Simulation summary

PBEsol+D3(BJ) predicts that Li4AgCuSb2 (R3m) (remark: doubtful: it includes the strain energy of another functional's geometry) has an energy of formation of -0.46 eV per atom.

AM05 predicts that AlInGa2Sb4 (P-4m2) (under biaxial strain of -1.5% in the (100) plane) has an energy relative to the unstrained cell of 4.504 meV/atom and a mean in-plane stress, positive in tension of -1.592 GPa.

r2SCAN predicts that a sheet of CdO (remark: doubtful) has an electron affinity of 3.95 eV.

PBE predicts that zinc-blende GaP (under biaxial strain of +2.4% in the (001) plane) (remark: without LO-TO splitting) has a top optical phonon of 333 cm⁻¹. In experiments on unstrained GaP (zincblende, F-43m), the highest zone-centre phonon is 365 cm⁻¹ (quoted experimental phonon frequency).

PET-MAD-S 1.6+D3(BJ) (machine-learned potential) predicts that Ga4TeSe2S (P3m1) has a volume of 24.9 Å³ per atom.

PBEsol gives CoTi (Pm-3m) a volume of 12.7 Å³ per atom.

HSE06 gives LaScSi2O7 (C2) a calculated smallest direct gap of 6.600 eV.

HSE06@PBE gives marcasite-type RuTe2 (Pnnm) a calculated band gap of 0.93 eV. In the lab, RuTe2 (phase not stated) shows a band gap of 0.25 eV.

EAM (force field) gives AlCu (P-6m2) (under biaxial strain of +1.6% in the (0001) plane) (remark: doubtful: it relaxed to a cell whose proportions differ from the given one's by over 8%; without LO-TO splitting) a top optical phonon of 291 cm⁻¹.

r2SCAN gives TaNb2C3 (P2/m) a volume of 11.2 Å³ per atom.

PBE predicts that ordered Sn0.5Si0.5O2 (P-421m) (same cell size and shape as SnGeO4) (remark: without LO-TO splitting) has a top optical phonon of 719 cm⁻¹.

PBEsol predicts that HfN (P63/mmc) has a bulk modulus of 266 GPa. Measurements on HfN (Fm-3m) find a bulk modulus of 260 GPa.

PBE gives WGeSiO6 (P2) a volume of 16.5 Å³ per atom.

r2SCAN+rVV10 predicts that Ag2GaAlS4 (Aem2) has a volume of 21.3 Å³ per atom.

PBE gives CuCd2ZnO4 (Pm) an energy of formation of -0.89 eV per atom.

r2SCAN gives FeCoPtNi (Pmmm) (under biaxial strain of +2% in the (001) plane) a calculated band gap of 0.00 eV.